{"formula": "D03 Fe₃Si", "xc": "AM05", "a [angstrom]": 5.522, "experiment": "a = 5.653 Å"}
{"formula": "vacancy-ordered double perovskite Cs₂I₆Te", "xc": "r2SCAN+D4", "a [angstrom]": 11.795, "experiment": "a = 11.72 Å (cubic)"}
{"formula": "Cs2AgF4", "sg": "Cmce", "xc": "DFT (PBEsol)", "a [angstrom]": 14.212, "b [angstrom]": 6.388, "c-axis lattice parameter [angstrom]": 6.388}
{"formula": "beta-MnS", "sg": "F4̄3m, no. 216", "xc": "rev-vdW-DF2", "a [angstrom]": 5.432, "experiment": "a = 5.611 Å (zincblende)"}
{"formula": "CoP₃ skutterudite", "xc": "DFT-LDA", "a [angstrom]": 7.593, "experiment": "a = 7.707 Å"}
{"formula": "Be", "sg": "P6₃/mmc, no. 194", "xc": "rev-vdW-DF2", "a [angstrom]": 2.262, "c-axis lattice parameter [angstrom]": 3.551, "experiment": "a = 2.29, c = 3.58 Å (hcp, 298 K)"}
{"formula": "Ni₃Sn₄", "sg": "C2/m, no. 12", "xc": "DFT-LDA", "a [angstrom]": 12.008, "b [angstrom]": 3.984, "c-axis lattice parameter [angstrom]": 5.141, "β [degrees]": 105.14, "experiment": "a = 12.214, b = 4.06, c = 5.219 Å (diffraction, on the paper's own axes)"}
{"formula": "HoRh", "sg": "Pm3̄m, no. 221", "xc": "r2SCANh", "a [angstrom]": 3.375, "experiment": "a = 3.377 Å (diffraction)"}
{"formula": "zincblende BrCu", "xc": "DFT (PBEsol)", "a [angstrom]": 5.585, "experiment": "a = 5.68 Å (cubic)"}
{"formula": "B₂CuO₄", "sg": "I4̄2d, no. 122", "xc": "DFT-LDA", "a [angstrom]": 11.368, "c-axis lattice parameter [angstrom]": 5.558, "experiment": "a = 11.506, c = 5.644 Å (tetragonal)"}
{"formula": "paraelectric SbSI", "sg": "Pnma", "xc": "rev-vdW-DF2", "a [angstrom]": 8.543, "b [angstrom]": 4.089, "c-axis lattice parameter [angstrom]": 10.272, "experiment": "a = 8.49, b = 4.16, c = 10.1 Å (diffraction, on the paper's own axes)"}
{"formula": "AlC₂Ti₃", "sg": "P6₃/mmc, no. 194", "xc": "AM05", "a [angstrom]": 3.046, "c-axis lattice parameter [angstrom]": 18.514, "experiment": "a = 3.07, c = 18.58 Å (polycrystal)"}
{"formula": "NaH3Se2O6", "sg": "P21/c", "xc": "revTPSS", "a [angstrom]": 5.891, "b [angstrom]": 5.070, "c-axis lattice parameter [angstrom]": 11.641, "β [degrees]": 117.66}
{"formula": "monoclinic CuF₂", "xc": "DFT (PBE)", "a [angstrom]": 3.455, "b [angstrom]": 4.616, "c-axis lattice parameter [angstrom]": 5.357, "β [degrees]": 119.28, "experiment": "a = 3.294, b = 4.568, c = 5.358 Å (4.2 K, neutron powder diffraction, on the paper's own axes)"}
{"formula": "chalcopyrite AgInSe₂", "sg": "I4̄2d, no. 122", "xc": "r2SCAN+D4", "a [angstrom]": 6.131, "c-axis lattice parameter [angstrom]": 11.807, "experiment": "a = 6.09, c = 11.69 Å (experiment)"}
{"formula": "defect chalcopyrite CdGa2S4", "sg": "I-4", "xc": "SCAN", "a [angstrom]": 5.574, "c-axis lattice parameter [angstrom]": 10.218, "experiment": "a = 5.577, c = 10.08 Å (defect chalcopyrite, 298 K)"}
{"formula": "URu2Si2", "sg": "I4/mmm", "xc": "BEEF-vdW", "a [angstrom]": 4.174, "c-axis lattice parameter [angstrom]": 9.592, "experiment": "a = 4.129, c = 9.575 Å (diffraction)"}
{"formula": "Bi₂MnTe₄", "sg": "R3̄m, no. 166", "xc": "r2SCAN meta-GGA", "a [angstrom]": 4.337, "c-axis lattice parameter [angstrom]": 42.743, "experiment": "a = 4.334, c = 40.91 Å (diffraction)"}
{"formula": "Nd₂Te₃", "sg": "Pnma, no. 62", "xc": "r2SCAN meta-GGA", "a [angstrom]": 12.345, "b [angstrom]": 4.435, "c-axis lattice parameter [angstrom]": 12.081, "experiment": "a = 12.186, b = 4.387, c = 11.869 Å (153 K, diffraction, on the paper's own axes)"}
{"formula": "AlZr₃", "sg": "Pm3̄m, no. 221", "xc": "MS2", "a [angstrom]": 4.362, "experiment": "a = 4.372 Å (Cu3Au type)"}
{"formula": "MgSe₄SnSr", "sg": "Fdd2, no. 43", "xc": "LAK", "a [angstrom]": 22.292, "b [angstrom]": 22.332, "c-axis lattice parameter [angstrom]": 13.621, "experiment": "a = 21.76, b = 21.858, c = 13.406 Å (293 K, diffraction, on the paper's own axes)"}
{"formula": "CGeTi₂ MAX phase", "xc": "LAK", "a [angstrom]": 3.103, "c-axis lattice parameter [angstrom]": 13.009, "experiment": "a = 3.07, c = 12.93 Å (MAX phase)"}
{"formula": "O₃ScSm", "sg": "Pnma, no. 62", "xc": "r2SCAN+D4", "a [angstrom]": 5.760, "b [angstrom]": 7.946, "c-axis lattice parameter [angstrom]": 5.501, "experiment": "a = 5.758, b = 7.975, c = 5.531 Å (diffraction, on the paper's own axes)"}
{"formula": "AlB2-type B₂Y", "sg": "P6/mmm, no. 191", "xc": "DFT (PBEsol)", "a [angstrom]": 3.272, "c-axis lattice parameter [angstrom]": 3.827, "experiment": "a = 3.304, c = 3.846 Å (diffraction)"}
{"formula": "AgBiBr₆Cs₂", "sg": "Fm3̄m, no. 225", "xc": "optB86b-vdW", "a [angstrom]": 11.269, "experiment": "a = 11.25 Å (cubic double perovskite, powder X-ray diffraction)"}
{"formula": "green phase BaCuGd₂O₅", "xc": "revPBE+D3", "a [angstrom]": 12.271, "b [angstrom]": 5.720, "c-axis lattice parameter [angstrom]": 7.224, "experiment": "a = 12.321, b = 5.724, c = 7.226 Å (diffraction, on the paper's own axes)"}
{"formula": "Sr2Bi2O5", "sg": "Pnma", "xc": "r2SCAN meta-GGA", "a [angstrom]": 14.389, "b [angstrom]": 6.184, "c-axis lattice parameter [angstrom]": 7.671, "experiment": "a = 14.293, b = 6.172, c = 7.651 Å (XRD, on the paper's own axes)"}
{"formula": "BNi₃", "sg": "Pnma, no. 62", "xc": "AM05", "a [angstrom]": 5.132, "b [angstrom]": 6.542, "c-axis lattice parameter [angstrom]": 4.325, "experiment": "a = 5.227, b = 6.613, c = 4.39 Å (powder XRD, on the paper's own axes)"}
{"formula": "B₂Co₃Y", "sg": "P6/mmm, no. 191", "xc": "DFT-LDA", "a [angstrom]": 4.907, "c-axis lattice parameter [angstrom]": 2.948, "experiment": "a = 5.033, c = 3.037 Å (polycrystal, powder XRD)"}
{"formula": "diamond cubic Sn", "xc": "BLYP", "a [angstrom]": 6.810, "experiment": "a = 6.46 Å (α)"}
{"formula": "GaS₉SbTb₄", "sg": "Aea2, no. 41", "xc": "r2SCAN+D4", "a [angstrom]": 13.491, "b [angstrom]": 13.834, "c-axis lattice parameter [angstrom]": 14.068, "experiment": "a = 13.53, b = 13.85, c = 14.05 Å (293 K, diffraction, on the paper's own axes)"}
{"formula": "LiNiPO4", "sg": "Pnma", "xc": "r2SCAN+D4", "a [angstrom]": 9.964, "b [angstrom]": 5.819, "c-axis lattice parameter [angstrom]": 4.655, "experiment": "a = 10.02 Å (olivine, orthorhombic Pnma, Pnma setting, on the paper's own axes)"}